{"compound": "full-Heusler AlFe2V", "system": "[001] axis strained uniaxially by -4.5%", "method": "DFT (PBEsol)", "ρ [g cm⁻³]": 7.193, "average nearest-neighbour interatomic distance [Å]": 2.424, "minimum distance from Al to its nearest neighbors [Å]": 2.424, "longest Al bond length in the first coordination shell [Å]": 2.424, "average lateral strain [%]": 1.107}
{"compound": "Ge2Ga2Se5", "space_group": "P-3m1", "method": "rev-vdW-DF2", "ρ [g cm⁻³]": 5.643, "average nearest-neighbour interatomic distance [Å]": 2.654, "cell length a [Å]": 3.835, "c-axis length [Å]": 15.70, "mean radius of the first coordination shell around the selenium site [Å]": 2.729}
{"compound": "Al6Cu2Ru", "space_group": "Cmcm", "method": "DFT (PBEsol)", "ρ [g cm⁻³]": 4.465, "average nearest-neighbour interatomic distance [Å]": 2.497, "cell length a [Å]": 5.765, "lattice parameter b [Å]": 17.47, "c-axis length [Å]": 5.762}
{"compound": "Zn3CaS4", "space_group": "Amm2", "method": "DFT (PBE)", "ρ [g cm⁻³]": 3.177, "average nearest-neighbour interatomic distance [Å]": 2.389, "cell length a [Å]": 3.986, "lattice parameter b [Å]": 9.572, "c-axis length [Å]": 9.984, "mean bond length between the S site and its 4 nearest neighbours [Å]": 2.460}
{"compound": "TiPbO3", "space_group": "Amm2", "method": "DFT (PBE)", "ρ [g cm⁻³]": 7.719, "average nearest-neighbour interatomic distance [Å]": 1.986, "cell length a [Å]": 3.913, "lattice parameter b [Å]": 5.694, "c-axis length [Å]": 5.852, "mean bond length between the Pb site and its 12 nearest neighbours [Å]": 2.870, "observed": "TiPbO3 (tetragonal, P4mm): density = 7.94 g/cm³ (calculated from crystal structure)"}
{"compound": "zinc-blende InP", "space_group": "F-43m", "method": "DFT (PBE)", "ρ [g cm⁻³]": 4.580, "average nearest-neighbour interatomic distance [Å]": 2.580, "cell length a [Å]": 5.958, "mean bond length between the In site and its 4 nearest neighbours [Å]": 2.580, "observed": "density = 4.8 g/cm³ (given as specific gravity), a = 5.87 Å (300 K)"}
{"compound": "WMoO5", "space_group": "I4mm", "method": "DFT (PBEsol)", "ρ [g cm⁻³]": 4.845, "average nearest-neighbour interatomic distance [Å]": 1.869, "cell length a [Å]": 5.223, "c-axis length [Å]": 9.039, "mean bond length between the Mo site and its 5 nearest neighbours [Å]": 1.888}
{"compound": "PbCdO2", "space_group": "P21/m", "method": "DFT (PBEsol)", "ρ [g cm⁻³]": 7.803, "average nearest-neighbour interatomic distance [Å]": 2.198, "β (conventional cell) [deg]": 99.79}
{"compound": "rock-salt GaP", "space_group": "Fm-3m", "method": "DFT (PBE)", "ρ [g cm⁻³]": 4.870, "average nearest-neighbour interatomic distance [Å]": 2.580, "cell length a [Å]": 5.160, "smallest separation between any gallium atom and another atom [Å]": 2.580, "observed": "GaP (F-43m): density = 4.13 g/cm³ (theoretical density)"}
{"compound": "fcc Ga", "method": "DFT (r2SCAN)", "ρ [g cm⁻³]": 6.487, "average nearest-neighbour interatomic distance [Å]": 2.933, "cell length a [Å]": 4.148, "mean bond length between the Ga site and its 12 nearest neighbours [Å]": 2.933, "observed": "Ga (complex, Cmce): density = 5.91 g/cm³ (298 K)"}
{"compound": "TlAl2P3", "space_group": "I-4m2", "method": "DFT (PBE)", "ρ [g cm⁻³]": 4.218, "average nearest-neighbour interatomic distance [Å]": 2.430, "cell length a [Å]": 4.019, "c-axis length [Å]": 17.12, "mean bond length between the Al site and its 4 nearest neighbours [Å]": 2.402}
{"compound": "Se", "space_group": "P3221", "method": "r2SCAN+D3(BJ)", "ρ [g cm⁻³]": 4.606, "average nearest-neighbour interatomic distance [Å]": 2.352, "cell length a [Å]": 7.803, "c-axis length [Å]": 4.859, "mean bond length between the Se site and its 2 nearest neighbours [Å]": 2.352, "observed": "Se (granular): density = 4.8 g/cm³"}
{"compound": "VO2", "space_group": "P-3m1", "method": "PBE+D3(BJ)", "ρ [g cm⁻³]": 4.220, "average nearest-neighbour interatomic distance [Å]": 1.942, "cell length a [Å]": 2.879, "c-axis length [Å]": 4.546, "mean bond length between the O site and its 3 nearest neighbours [Å]": 1.942, "observed": "VO2 (P21/c): density = 4.65 g/cm³ (specific gravity)"}
{"compound": "PdCo2Si6", "space_group": "I4/mmm", "method": "DFT (PBE)", "ρ [g cm⁻³]": 5.232, "average nearest-neighbour interatomic distance [Å]": 2.334, "cell length a [Å]": 3.796, "c-axis length [Å]": 17.30, "mean bond length between the Pd site and its 8 nearest neighbours [Å]": 2.521}
{"compound": "CoRu2Si6", "space_group": "P-3m1", "method": "DFT (PBEsol)", "ρ [g cm⁻³]": 5.666, "average nearest-neighbour interatomic distance [Å]": 2.343, "cell length a [Å]": 3.738, "c-axis length [Å]": 10.41, "mean bond length between the Ru site and its 8 nearest neighbours [Å]": 2.457}
{"compound": "chalcopyrite MgSiSb2", "method": "DFT (PBEsol)", "ρ [g cm⁻³]": 4.095, "average nearest-neighbour interatomic distance [Å]": 2.642, "cell length a [Å]": 6.389, "c-axis length [Å]": 11.76, "mean bond length between the Sb site and its 2 nearest neighbours [Å]": 2.585}
{"compound": "cubic SnCsBr3", "method": "DFT (PBE)", "ρ [g cm⁻³]": 3.952, "average nearest-neighbour interatomic distance [Å]": 3.200, "cell length a [Å]": 5.910, "mean bond length between the Sn site and its 6 nearest neighbours [Å]": 2.955, "observed": "a = 5.803 Å (cubic perovskite, 300 K, powder XRD)"}
{"compound": "PdTiSi2", "space_group": "Pmmm", "method": "DFT (PBEsol)", "ρ [g cm⁻³]": 6.316, "average nearest-neighbour interatomic distance [Å]": 2.619, "cell length a [Å]": 3.496, "lattice parameter b [Å]": 3.902, "c-axis length [Å]": 4.057, "mean bond length between the Pd site and its 12 nearest neighbours [Å]": 2.704}
{"compound": "PbCaTiSnO6", "space_group": "I-4", "method": "DFT (PBE)", "ρ [g cm⁻³]": 6.651, "average nearest-neighbour interatomic distance [Å]": 2.104, "cell length a [Å]": 5.599, "c-axis length [Å]": 8.120, "mean bond length between the Pb site and its 12 nearest neighbours [Å]": 2.842}
{"compound": "TaC", "space_group": "P3m1", "method": "DFT (PBEsol)", "ρ [g cm⁻³]": 11.67, "average nearest-neighbour interatomic distance [Å]": 2.068, "cell length a [Å]": 3.439, "c-axis length [Å]": 13.41, "mean bond length between the Ta site and its 4 nearest neighbours [Å]": 2.076, "observed": "TaC (cubic, Fm-3m): density = 14.4 g/cm³ (theoretical)"}
{"compound": "Ga3InAs4", "space_group": "P3m1", "method": "DFT (r2SCAN)", "ρ [g cm⁻³]": 5.356, "average nearest-neighbour interatomic distance [Å]": 2.478, "cell length a [Å]": 4.071, "c-axis length [Å]": 13.47, "mean bond length between the As site and its 4 nearest neighbours [Å]": 2.505}
{"compound": "Ti2ScKO6", "space_group": "P4/mmm", "method": "DFT (PBE)", "ρ [g cm⁻³]": 3.960, "average nearest-neighbour interatomic distance [Å]": 2.075, "cell length a [Å]": 3.880, "c-axis length [Å]": 7.683, "mean bond length between the Sc site and its 12 nearest neighbours [Å]": 2.603}
{"compound": "Mn2Ta Laves phase", "method": "DFT (PBEsol)", "ρ [g cm⁻³]": 12.71, "average nearest-neighbour interatomic distance [Å]": 2.475, "cell length a [Å]": 4.746, "c-axis length [Å]": 7.792, "mean bond length between the Ta site and its 16 nearest neighbours [Å]": 2.815, "observed": "a = 4.87, c = 7.95 Å (C14)"}
{"compound": "PbSiGe2", "space_group": "R3m", "method": "DFT (PBE)", "ρ [g cm⁻³]": 5.800, "average nearest-neighbour interatomic distance [Å]": 2.517}